Calculated properties

At the DFT (r2SCAN) level, AuRhNb(110) (space group I4mm) (4.7 Å thick) shows a vacuum work function of 4.72 eV. At the r2SCAN+D3(BJ) level, Ir5TiSc4(110) (space group P4/mmm) (8.7 Å thick) shows a vacuum work function of 4.24 eV. According to vdW-DF-C09, Zn5Zr4Ca(110) (space group P4/mmm) (7.1 Å thick) has a vacuum work function of 3.25 eV. At the vdW-DF3-opt2 level, a (100) surface slab of ZrMgSb (ca. 11 Å thick, in the ordered crystal's own setting) shows a vacuum work function of 4.11 eV. At the DFT (LDA) level, the (101) surface of AgSn4 (space group P4/nbm) (8.8 Å film) shows a vacuum work function of 4.33 eV. At the hybrid DFT (HSE06) level, A15 Fe(001) (9.4 Å thick) shows a vacuum work function of 3.64 eV. In experiments on Fe (Im-3m), the work function is 4.67 eV ((001) face). According to MS-PBEl, a (001) surface slab of TiZrSi (~7 Å thick, indexed on the ordered crystal's axes, outermost Zr replaced by Nb) has a vacuum work function of 3.89 eV. According to DFT (r2SCAN), the (100) surface of CuAuSn (space group I4/mmm) (6.1 Å film) (remark: doubtful: the k-mesh, or the interpolation on it, may be too coarse) has a vacuum work function of 4.55 eV. At the HSEsol level, a (101) film of CrAl4 (about 12 Å thick ({215} on the underlying tetragonal axes)) (remark: doubtful) shows a vacuum work function of 4.16 eV. At the HISS level, Zr2YCa3N6(010) (space group C2/m) (5.0 Å thick) shows a vacuum work function of 4.14 eV. At the vdW-DF3-opt1 level, the (100) surface of CaAg2Zn2 (space group I4/mmm) (8.2 Å film) shows a vacuum work function of 3.99 eV. According to r2SCAN+D3(BJ), a 2D slab of TaHf2Se6 (space group R-3) (layer count 4) has a vacuum work function of 5.00 eV. According to hybrid DFT (HSE06), a (11-20) surface slab of Al5NiCo2Ru2 (~8 Å thick, indexed on the ordered crystal's axes, outermost Al replaced by Ga) has a vacuum work function of 4.74 eV. According to vdW-DF3-opt1, a (11-20) surface slab of Bi2AuAs (~10 Å thick, indexed on the ordered crystal's axes, outermost Au replaced by Cu) has a vacuum work function of 4.47 eV. According to DFT (r2SCAN), ordered In0.6Ga0.4Te(100) (space group C2/m) (10.9 Å thick) has a vacuum work function of 4.46 eV. At the HSE12s level, Sn4Au2Pd(010) (space group C2/m) (4.2 Å thick) shows a vacuum work function of 4.72 eV. At the DFT (LDA) level, a (110) surface slab of AlCo2Ir (thickness ~7 Å, Ag replacing the outermost Al atoms) shows a vacuum work function of 4.98 eV. According to DFT (LDA), USbTe(100) (space group P4/nmm) (10.6 Å thick) has a vacuum work function of 4.09 eV. At the r2SCAN+rVV10 level, the (0001) surface of Co2Ni3 (space group R-3m) (10.0 Å film) shows a vacuum work function of 4.86 eV. According to DFT (r2SCAN), a 2D slab of Cr2NbSe6 (space group C2/m) (1-layer) has a vacuum work function of 5.84 eV. According to hybrid DFT (HSE06), TaHfCN(11-20) (space group P3m1) (4.6 Å thick) has a vacuum work function of 3.86 eV. According to DFT (PBEsol), Al4CrHf(001) (space group Pmma) (13.1 Å thick) has a vacuum work function of 4.26 eV. At the DFT (PBEsol) level, AlMoHf6(100) (space group I4/mmm) (9.0 Å thick) shows a vacuum work function of 4.14 eV. According to optB86b-vdW, the (100) surface of YRuSi (space group P4/nmm) (18.7 Å film) has a vacuum work function of 3.90 eV. At the DFT (r2SCAN) level, Al3Rh2Fe(110) (space group P4/mmm) (8.3 Å thick) shows a vacuum work function of 4.78 eV. At the hybrid DFT (HSE06) level, Pt2YSi(100) (space group Pnma) (3.6 Å thick) shows a vacuum work function of 4.05 eV. At the DFT (PBEsol) level, AlNiPdRh(110) (space group F-43m) (8.4 Å thick) shows a vacuum work function of 4.95 eV. According to DFT (PBEsol), a (110) surface slab of Pd3Te (thickness ~14 Å, Zr replacing the outermost Pd atoms) (remark: doubtful: the cells may differ in a second way, such as a distortion that only some of them made, so their differences needn't come from the stated change) has a vacuum work function of 4.56 eV. According to r2SCAN+SOC, the (100) surface of YZrGe (space group P4/nmm) (12.4 Å film) has a vacuum work function of 3.52 eV. According to r2SCAN+SOC, NbFr2Br6(111) (space group Fm-3m) (12.4 Å thick) has a vacuum work function of 3.98 eV. According to DFT (PBEsol), the (100) surface of TaB (space group Cmcm) (6.5 Å film) has a vacuum work function of 4.35 eV. Experiment gives TaB (Cmcm) a work function of 2.9 eV. At the DFT (PBEsol) level, CuNi4Pt5(110) (space group P4/mmm) (3.8 Å thick) shows a vacuum work function of 5.51 eV.